Simulation summary

With SevenNet-l3i5 (machine-learned potential), we obtain for pyrochlore Cd2Ru2O7 a longitudinal wave velocity of the polycrystalline aggregate of 6.244 km/s, an aggregate shear-wave velocity V_S of 3.108 km/s and a θ_D from elastic constants of 450.3 K.

Calculations on ordered Hf0.5Zr0.25Ti0.25O2 (space group P-42m, #111) with GGA-PBEsol yield an a-axis lattice constant of 5.024 angstrom, a cell length c of 5.037 angstrom, a volumetric mass density of 8.151 g/cm^3, a nearest-neighbor distance averaged over all atoms of 1.989 angstrom, a distance from hafnium to the closest atom in its first coordination shell of 2.077 angstrom and a longest Hf–neighbour distance in the first coordination sphere of 2.301 angstrom.

Calculations on zincblende zinc sulphide (external pressure of 1.5 GPa) with Stillinger-Weber (force field) yield an average volume per atom of 19.4 Å³/atom. Experiment gives ZnS (F-43m) at ambient pressure a volume of 20.51 Å³/atom (diffraction).

Calculations on Na2LiNi3O6 (space group P-1, #2) (-1.5% (010) biaxial strain) with PET-OMat-S (machine-learned potential) yield an average volume per atom of 9.6 Å³/atom.

With GGA-PBE, we obtain for iron mononitride (space group Fm-3m, #225) (remark: not the ground state; doubtful) a density of states within about 0.2 eV of the Fermi energy of 1.309 states/eV per atom, an arithmetic mean of the Voigt and Reuss shear moduli of 71.50 GPa, a VRH-averaged elastic modulus E of 165.9 GPa, an elastic stiffness c11 of 259.6 GPa, an elastic stiffness c12 of -7.69 GPa and an elastic stiffness c44 of 45.76 GPa.

Calculations on Fe4CoPt3 (space group I4/mmm, #139) (+2.4% (001) biaxial strain) with GGA-PBE yield a net magnetization of 1.79 Bohr magnetons per atom.

Calculations on CuZnO2 (space group P3m1, #156) with MACE-MPA-0 (machine-learned potential) (remark: without LO-TO splitting) yield a maximum zone-center phonon frequency (no LO-TO splitting) of 472 cm^-1.

With r²SCAN, we obtain for InCuO (space group P4322, #95) a heat of formation of -0.53 eV atom⁻¹.

With EAM (force field), we obtain for CuCo2 (space group C2/m, #12) (remark: without LO-TO splitting) a maximum zone-center phonon frequency (no LO-TO splitting) of 307 cm^-1.

With GGA-PBE, we obtain for NiGaAs (space group F-43m, #216) (remark: without LO-TO splitting) a maximum zone-center phonon frequency (no LO-TO splitting) of 190 cm^-1.

With PBEsol+D3(BJ), we obtain for indium(III) antimonide-I a Vickers hardness predicted by an empirical model of 3.068 GPa, a longitudinal wave velocity of the polycrystalline aggregate of 3.566 km/s, an aggregate shear-wave velocity V_S of 1.860 km/s and a θ_D from elastic constants of 192.3 K. As measured, it has a Knoop hardness of 223 kgf/mm², or 2.19 GPa (zincblende, 300 K), a longitudinal speed of sound of 3.4 km/s, a transverse speed of sound of 1.91 km/s (293 K) and a Debye temperature of 200 K (zincblende, 0 K).

With GGA-PBEsol, we obtain for AuHgPb8 (space group C222) a computed band gap of 0.00 eV.